DFT results

When FeSO4 (Cmcm) is measured, the formation enthalpy is -932 kJ/mol (powder, 298.15 K, enthalpy of solution). When alpha-FeSO₄ (Cmcm, orthorhombic) is calculated with TPSS (remark: doubtful: it includes the strain energy of another functional's geometry), the ΔE_f is -1.19 eV atom⁻¹.